Computed values

Calculations on sulphur dioxide in P212121, orthorhombic (at a pressure of 2 GPa) with PET-OMat-S+D3(BJ) (machine-learned potential) yield a volume of 15.3 Å³/atom. As measured, SO2 (Aea2) at ambient pressure has a volume of 18.45 Å³/atom (143 K, diffraction).
With PET-OMat-S (machine-learned potential), we obtain for Ta3Cr2 in R-3m, rhombohedral a volume of 15.6 Å³/atom.
Calculations on BeCd3STe3 in R3m, rhombohedral with PBEsol+U yield a volume of 28.7 Å³/atom.
With SevenNet-0 (machine-learned potential), we obtain for TaMo7 in P4/mmm, tetragonal a volume of 16.2 Å³/atom.
With PET-MAD-S 1.6 (machine-learned potential), we obtain for MgLaCuP2 in P3m1, trigonal a volume of 20.7 Å³/atom.
Calculations on B2 CoFe in Pm-3m, cubic with MEAM (force field) yield a volume of 11.7 Å³/atom. In experiments on it, the volume is 11.66 Å³/atom (diffraction).
With DFT-PBEsol, we obtain for orthorhombic platinum silicide (+1% [001] uniaxial strain) a volume of 14.9 Å³/atom. As measured, unstrained PtSi (Pnma) has a volume of 14.95 Å³/atom (diffraction).
With DFT-PBEsol, we obtain for Ag4SiGeS6 in Cm, monoclinic a volume of 21.0 Å³/atom.
With SCAN, we obtain for Cd2PAt in I-42d, tetragonal a volume of 32.8 Å³/atom.
With DFT-r2SCAN, we obtain for AgZn2AlSe3S in Cm a volume of 22.8 Å³/atom.
With GFN1-xTB (tight binding), we obtain for Sn3SiGe4 in Pm a volume of 26.8 Å³/atom.
With DFT (LDA), we obtain for YAl in Pm-3m a volume of 22.0 Å³/atom.
With MS-B86bl, we obtain for Pt2SnPb in P-6m2, hexagonal a volume of 21.0 Å³/atom.
Calculations on PtAg3 in Pm-3m, cubic ((111) plane strained biaxially by +2%) with PET-OMAD-S (machine-learned potential) yield a volume of 16.4 Å³/atom.
With DFT-r2SCAN, we obtain for NbRuIrCo in Pmmm, orthorhombic a volume of 13.8 Å³/atom.
With DFT-PBEsol, we obtain for AuInS2 in R-3m, rhombohedral (+2% [0001] uniaxial strain) a volume of 23.4 Å³/atom.